Crystal, Symmetry, Case, Theory, Remark, Result, measured
In₄Pd₅Zr(101) surface, P4/mmm, 13.0 Å film, HSE12s, -, work function 4.35 eV, -
B11 TiAu, P4/nmm, -, rev-vdW-DF2, -, D(E) averaged from about 0.4 eV below to about 0.4 eV above E_F 0.614 states/eV per atom, -
Ba₂H₃I(112̄0) surface, P3̄m1, 6.7 Å film, HLE16, -, ionization energy 4.78 eV, -
ordered W₀.₈Mo₀.₂, I4/m, -, rev-vdW-DF2, -, D(E) averaged from about 0.4 eV below to about 0.4 eV above E_F 0.537 states/eV per atom, -
Cu₂Ca₃, P4/mbm, "point defect Y(Ca) (6-fold site), 1 in 18", PBEsol, -, D(E) averaged from about 0.4 eV below to about 0.4 eV above E_F 0.693 states/eV per atom, -
ScHfCu, I4mm, "neutral Cu vacancy, 27-atom cell, from the pure elements", r2SCAN, -, formation enthalpy 1.02 eV, -
HfS, I41md, "(110) surface, 3.6 Å film", PBEsol, -, theoretical band gap E_g 0.00 eV, -
Pt₃FeMn₄, Pmmm, -, PET-OMat-S (machine-learned potential), -, mean atomic volume 14.3 Å³/atom, -
Mg₄Sr, I4/m, -, PET-OMAD-S (machine-learned potential), -, C44 15.08 GPa; Hill-averaged Poisson ratio 0.276; polycrystalline P-wave velocity 4.350 km/s; S-wave velocity of the polycrystalline material 2.418 km/s; elastic Debye temperature θ_D 266.2 K, -
PtCaH₄(100) surface, Immm, 7.7 Å film, LDA, -, theoretical min. direct gap 1.530 eV, -
GaAuTe₃(110) surface, P1̄, 13.3 Å film, r2SCAN, doubtful: it includes the strain energy of another functional's geometry, surface formation energy 0.40 J m⁻², -
BiAg₂O₃, Pnn2, "point defect Hg(Ag) (3-fold site), 1 in 8", HSE06, "doubtful: a missing or small moment may come from starting with too little spin, or none", theoretical largest E_g near the Fermi energy 0.834 eV; theoretical E_LUMO − E_HOMO 0.000 eV, "undoped BiAg2O3 (orthorhombic Pnn2): band gap 1.25 eV (ceramic, spectroscopic ellipsometry)"